## Cd4HgO5 (I4/m)
GGA-PBEsol results
remark: without LO-TO splitting
highest zone-center phonon frequency: 369 cm⁻¹

## NbAuAl (P-6m2, #187)
r²SCAN results
remark: without LO-TO splitting
highest zone-center phonon frequency: 341 cm⁻¹

## ZrAuCu (P-6m2, #187)
GGA-PBEsol results
remark: without LO-TO splitting
highest zone-center phonon frequency: 209 cm⁻¹

## CsAgF$_5$ (C2/m, #12)
HSE06 results
remark: without LO-TO splitting
highest zone-center phonon frequency: 620 cm⁻¹

## TiMoCu6 (P4/mmm)
GGA-PBEsol results
remark: without LO-TO splitting
highest zone-center phonon frequency: 287 cm⁻¹

## Cu$_2$CrS$_4$ (P-42m, #111), (001) plane strained biaxially by +2%
r²SCAN+rVV10 results
remark: without LO-TO splitting
highest zone-center phonon frequency: 474 cm⁻¹

## Nb$_5$Pb (Cmmm, #65)
HSE06 results
remark: without LO-TO splitting
highest zone-center phonon frequency: 236 cm⁻¹

## rocksalt NbC
HSE06 results
remark: without LO-TO splitting
highest zone-center phonon frequency: 544 cm⁻¹
expt.: zone-centre TO phonon 17 THz, or 567 cm⁻¹ (zone-centre optical mode, TO and LO not distinguished)

## SnSH$_2$ (Cm, #8)
rev-vdW-DF2 results
remark: without LO-TO splitting
highest zone-center phonon frequency: 4253 cm⁻¹

## SiSe$_2$ (P6$_3$mc, #186)
LDA results
remark: without LO-TO splitting
highest zone-center phonon frequency: 486 cm⁻¹
expt.: SiSe2 (bulk chain structure of edge-sharing tetrahedra, Ibam): highest zone-centre phonon 515 cm⁻¹ (Raman)

## LaZrCo$_2$Si$_2$ (P-3m1, #164)
MACE-MPA-0 (machine-learned potential) results
remark: without LO-TO splitting
highest zone-center phonon frequency: 317 cm⁻¹

## Mg3Y3Zn2Al (P-62m)
HSE06 results
remark: without LO-TO splitting
highest zone-center phonon frequency: 306 cm⁻¹

## Pb$_4$SnS$_4$Se (R-3m, #166), (0001) plane strained biaxially by +2%
GGA-PBEsol results
remark: without LO-TO splitting
highest zone-center phonon frequency: 222 cm⁻¹

## Cu$_3$PSe$_4$ (P-43m, #215), (001) plane strained biaxially by -1%
SevenNet-l3i5 (machine-learned potential) results
remark: without LO-TO splitting
highest zone-center phonon frequency: 275 cm⁻¹

## CsAuS (Cmcm, #63)
r²SCAN results
remark: without LO-TO splitting
highest zone-center phonon frequency: 327 cm⁻¹

## YSeI (Pmmn, #59), (001) plane strained biaxially by -3%
LDA results
remark: without LO-TO splitting
highest zone-center phonon frequency: 245 cm⁻¹